First-principles data

[DFT-r2SCAN] Th3Cu4P4O2 (I4/mmm, #139): mean atomic volume = 16 Å^3/atom
[DFT-r2SCAN] Ni5Ir intermetallic (P-62m, #189): mean atomic volume = 11 Å^3/atom
[DFT-r2SCAN] Sr3Pt7Si2 (strontium platinum silicide) (R-3m, #166): mean atomic volume = 19 Å^3/atom
[r²SCAN+rVV10] C16H20MnN8O6 (P-1, #2): mean atomic volume = 9 Å^3/atom
[DFT-r2SCAN] WRu3Ga2 intermetallic (P4/mmm, #123): mean atomic volume = 14 Å^3/atom
[DFT-r2SCAN] Y2MnNi2 intermetallic (Immm, #71): mean atomic volume = 19 Å^3/atom
[DFT-r2SCAN] La2YIn (I4/mmm): mean atomic volume = 31 Å^3/atom
[DFT-r2SCAN] La2ZnPtO6 (P21/c): mean atomic volume = 13 Å^3/atom
[r²SCAN+rVV10] LiIn3As2Se2 (P-4m2, #115): mean atomic volume = 27 Å^3/atom
[r²SCAN+rVV10] Y2ScTe3 (yttrium scandium telluride) (Immm, #71): mean atomic volume = 28 Å^3/atom
[DFT-r2SCAN] CsPdP4O12 (P2_1, #4): mean atomic volume = 15 Å^3/atom
[DFT-r2SCAN] YPt3Zn2 intermetallic (P6_3/mmc, #194): mean atomic volume = 17 Å^3/atom
[DFT-r2SCAN] Pd2CuAu intermetallic (P4/mmm, #123): mean atomic volume = 15 Å^3/atom
[DFT-r2SCAN] BaSr4Al9 intermetallic (R-3m, #166): mean atomic volume = 26 Å^3/atom
[r²SCAN+rVV10] RbGdSeS (R3m): mean atomic volume = 29 Å^3/atom
[r²SCAN+rVV10] Pd3IrTe8 (palladium iridium telluride) (C2/m, #12): mean atomic volume = 25 Å^3/atom
[DFT-r2SCAN] NaBeAsO4 (I-4, #82): mean atomic volume = 12 Å^3/atom
[DFT-r2SCAN] PdCl3 (C2/c): mean atomic volume = 23 Å^3/atom
[r²SCAN+rVV10] C12H26O2 (P21/c): mean atomic volume = 7 Å^3/atom
[DFT-r2SCAN] Ni3Zn2Sn2 intermetallic (R3m, #160): mean atomic volume = 15 Å^3/atom
[r²SCAN+U] Cr3O5(OH) (Cm, #8): mean atomic volume = 9 Å^3/atom
[DFT-r2SCAN] Sc3Pd12Sb (scandium palladium antimonide) (P4/mmm, #123): mean atomic volume = 16 Å^3/atom
[DFT-r2SCAN] LiGd3S4 (lithium gadolinium sulfide) (Pm-3m, #221): mean atomic volume = 21 Å^3/atom
[DFT-r2SCAN] KGaSi (potassium gallium silicide) (P-6m2, #187): mean atomic volume = 27 Å^3/atom
[DFT-r2SCAN] TlCoNbSe3 (thallium cobalt niobium selenide) (P2_1/m, #11): mean atomic volume = 23 Å^3/atom
[r²SCAN+rVV10] Rb3NaAg2Sb2 (rubidium sodium silver antimonide) (Pm, #6): mean atomic volume = 34 Å^3/atom
[DFT-r2SCAN] BaNi2As4 (barium nickel arsenide) (Fddd, #70): mean atomic volume = 21 Å^3/atom
[r²SCAN+rVV10] AgAl5Te8 (silver aluminum telluride) (P-42m, #111): mean atomic volume = 31 Å^3/atom
[DFT-r2SCAN] CoB (cobalt boride) (Cmcm, #63): mean atomic volume = 8 Å^3/atom [measured: CoB (Pnma): volume 7.86 Å³/atom (diffraction)]
[DFT-r2SCAN] ordered Ba0.5Sr0.5La (P4mm, #99): mean atomic volume = 48 Å^3/atom
[DFT-r2SCAN] Y2Au intermetallic (Pnma, #62): mean atomic volume = 26 Å^3/atom [measured: volume 26.05 Å³/atom (293 K, diffraction)]
[DFT-r2SCAN] Li2CuBr4 (lithium copper bromide) (C2/m, #12): mean atomic volume = 23 Å^3/atom